CdZn3S4 [Cm] by DFT (PBEsol) → V/N 20.5 A^3/atom
monoclinic Ca3N2 [C2/m, monoclinic] by DFT (PBEsol) → V/N 16.8 A^3/atom
Nb2WMo3 [Cmmm] by r2SCAN meta-GGA → V/N 16.4 A^3/atom
Zr4Ta2Si4C [C2/m] by r2SCAN meta-GGA → V/N 18.7 A^3/atom
AlW4 [I4/m] by r2SCAN meta-GGA → V/N 15.7 A^3/atom
rhombohedral In4BiSb3O8 [R-3m, rhombohedral] by DFT (PBEsol) → V/N 16.0 A^3/atom
monoclinic SnTiNb2S8 [C2, monoclinic] by BEEF-vdW → V/N 22.9 A^3/atom
ilmenite-type CdGeO3 by r2SCAN meta-GGA → V/N 11.4 A^3/atom; vs observed: CdGeO3 (C2/c): volume 12.98 Å³/atom (diffraction)
tetragonal Pt3AgGa2 [P4/mmm, tetragonal] by PET-MAD-S 1.6 (machine-learned potential) → V/N 15.2 A^3/atom
orthorhombic Sn2Cd2S2TeSe [Pmm2, orthorhombic] by DFT (PBEsol) → V/N 24.2 A^3/atom
AgIn4 [I4/mmm] by MACE-MPA-0 (machine-learned potential) → V/N 24.9 A^3/atom
monoclinic Mo3MnAl2C2 [Cm, monoclinic] by PET-OMat-S (machine-learned potential) → V/N 12.8 A^3/atom
Hf2Cu2GeSiBi2 [P-4m2] by r2SCAN meta-GGA → V/N 19.4 A^3/atom
tetragonal Nb4Ru4CN3 [I4mm, tetragonal] by GAM → V/N 12.1 A^3/atom
W2Pt4Ni3 [C2/m] by MACE-MPA-0 (machine-learned potential) → V/N 14.1 A^3/atom
TiNb2Sn [F-43m] by r2SCAN meta-GGA → V/N 18.2 A^3/atom
hexagonal La3RhZn3Ge2 [P-62m, hexagonal] by PET-MAD-S 1.6 (machine-learned potential) → V/N 21.7 A^3/atom
orthorhombic BaSn2O3 [Imma, orthorhombic] by SevenNet-l3i5 (machine-learned potential) (remark: doubtful: it relaxed to a cell whose proportions differ from the given one's by over 8%) → V/N 23.0 A^3/atom
monoclinic AlGa2PAs2 [C2/m, monoclinic] by GFN1-xTB (tight binding) → V/N 18.3 A^3/atom
Cs4AcY3Te8 [C2/m] by r2SCAN meta-GGA → V/N 41.5 A^3/atom
triclinic Hf4ZrTiS2Se10 [P1, triclinic] by HSE06+D3 → V/N 24.6 A^3/atom
monoclinic In2Ga2Te3S3 [Cm, monoclinic] by BEEF-vdW → V/N 29.7 A^3/atom
monoclinic Cu2GeSeTe2 [Cm, monoclinic] by DFT (PBEsol) → V/N 24.4 A^3/atom
orthorhombic Sr2ZnSb2 [Cmc2_1, orthorhombic] by DFT (PBEsol) → V/N 31.2 A^3/atom
hexagonal Hf6CrPb2 [P-62m, hexagonal] by r2SCAN meta-GGA → V/N 21.5 A^3/atom
monoclinic InGa5Al4P6Sb4 [C2, monoclinic] by r2SCAN meta-GGA → V/N 24.1 A^3/atom
orthorhombic MnFe5GeGa [Amm2, orthorhombic] by DFT (PBEsol) → V/N 11.4 A^3/atom
monoclinic Pt2Ni3B2 [C2/m, monoclinic] by DFT (PBEsol) → V/N 10.3 A^3/atom
triclinic Mg2Zn3S2O3 [P1, triclinic] by MACE-MPA-0+D3(BJ) (machine-learned potential) → V/N 14.8 A^3/atom
tetragonal NaAuC2 [P4/mmm, tetragonal] by DFT (PBEsol) → V/N 17.9 A^3/atom
monoclinic Rb4PtP2 [C2/m, monoclinic] by DFT (PBEsol) → V/N 36.6 A^3/atom
orthorhombic Ta4NbMo2 [Cmmm, orthorhombic] by HSE12s+SOC → V/N 17.6 A^3/atom